Task: estimate the PET-MAD-S 1.6 (machine-learned potential) result for Ba3SeTe2 [P-3m1].
Answer: volume 41.1 Å^3/atom

Task: estimate the DFT (r2SCAN) result for Mg2LuZn4 [I4/mmm].
Answer: volume 17.7 Å^3/atom

Q: What does PET-OMat-S (machine-learned potential) give for Sc2NiAs [Amm2] (-1% (001) biaxial strain)?
A: The volume is 17.6 Å^3/atom.

Task: estimate the DFT (r2SCAN) result for WFe2Ni [P4/mmm] (P = 2.5 GPa).
Answer: volume 11.7 Å^3/atom

Task: estimate the DFT (r2SCAN) result for Ga2Al3N5 [Imm2] (P = 10 GPa).
Answer: volume 10.3 Å^3/atom

Task: estimate the DFT (r2SCAN) result for RbKBaSrBr6 [R3].
Answer: volume 41.9 Å^3/atom

Task: estimate the MACE-MPA-0 (machine-learned potential) result for CsCuClI [Cmcm].
Answer: volume 35.3 Å^3/atom

Q: What does DFT-PBEsol give for Mg2PbSe2S [C2/m]?
A: The volume is 21.9 Å^3/atom.

Task: estimate the MS-PBEl result for Sc2O2Se [P-3m1].
Answer: volume 14.7 Å^3/atom

Task: estimate the DFT-PBEsol result for Mo2PtCu [Pmm2].
Answer: volume 14.2 Å^3/atom

In the lab, CdSe (P63mc) shows a volume of 28.05 Å³/atom (diffraction).
Q: What does DFT-PBEsol give for wurtzite CdSe [P63mc]?
A: The volume is 28.1 Å^3/atom.

Task: estimate the rMS-RPBEl result for BaIrNiCu [R3m].
Answer: volume 21.1 Å^3/atom

Task: estimate the MACE-MPA-0 (machine-learned potential) result for Sn2Si7C [R3m] (+0.75% (0001) biaxial strain).
Answer: volume 21.3 Å^3/atom

When unstrained Ba2As (I4/mmm) is measured, the volume is 38.07 Å³/atom (diffraction).
Task: estimate the hybrid DFT (HSE06) result for Ba2As [I4/mmm] (-1.5% biaxial strain in the (100) plane).
Answer: volume 37.4 Å^3/atom

Q: What does DFT (r2SCAN) give for Y4CNO2 [I4/mmm]?
A: The volume is 14.7 Å^3/atom.

Task: estimate the BEEF-vdW result for PbGe3 [Cmcm].
Answer: volume 29.3 Å^3/atom

Experiment gives Ni3S2 (R32) a volume of 13.60 Å³/atom (diffraction).
Q: What does DFT (LDA) give for trinickel disulphide [R32]?
A: The volume is 12.5 Å^3/atom.

Task: estimate the DFT-PBEsol result for Sn3Si7 [I-4m2] (+1.5% uniaxial strain parallel to [110]).
Answer: volume 23.9 Å^3/atom

Task: estimate the DFT (r2SCAN) result for BeCdSeTe [I212121].
Answer: volume 25.1 Å^3/atom

Task: estimate the HSE06+D3(BJ) result for La5C [R-3m].
Answer: volume 30.3 Å^3/atom

As measured, unstrained MgTe (P63mc) has a volume of 33.00 Å³/atom (diffraction).
Q: What does rev-vdW-DF2 give for magnesium telluride [R-3m] (+0.5% (0001) biaxial strain)?
A: The volume is 33.4 Å^3/atom.

Task: estimate the DFT (r2SCAN) result for BaMg2AgGa [I4mm].
Answer: volume 26.3 Å^3/atom

As measured, unstrained SiC (P3m1) has a volume of 10.35 Å³/atom (diffraction).
Q: What does DFT (r2SCAN) give for 15R-carborundum (+1.6% (11-20) biaxial strain)?
A: The volume is 10.6 Å^3/atom.

Task: estimate the DFT (LDA) result for IrPt [Pm-3m].
Answer: volume 14.7 Å^3/atom

Q: What does rVV10 give for Tl3Ga3SeS2Te3 [P1]?
A: The volume is 30.2 Å^3/atom.

Task: estimate the DFT-PBEsol result for Pt2CuAu [I4/mmm].
Answer: volume 14.7 Å^3/atom

Task: estimate the DFT (LDA) result for GaAl4As3Sb2 [R3m].
Answer: volume 24.6 Å^3/atom

Task: estimate the DFT (LDA) result for TaVMoRh [F-43m].
Answer: volume 14.5 Å^3/atom

Q: What does CHGNet 0.3.0+D3(BJ) (machine-learned potential) give for 3R-molybdenum(IV) selenide?
A: The volume is 19.8 Å^3/atom.

Q: What does vdW-DF-cx give for Zr3V2Zn [P4/mmm] (remark: not the ground state; doubtful)?
A: The volume is 17.7 Å^3/atom.

Task: estimate the DFT (LDA) result for SnGe2Si5 [Pmm2].
Answer: volume 21.8 Å^3/atom

As measured, HfSi (Pnma) has a volume of 16.97 Å³/atom (diffraction).
Q: What does DFT (r2SCAN) give for hafnium monosilicide [Cmcm]?
A: The volume is 16.9 Å^3/atom.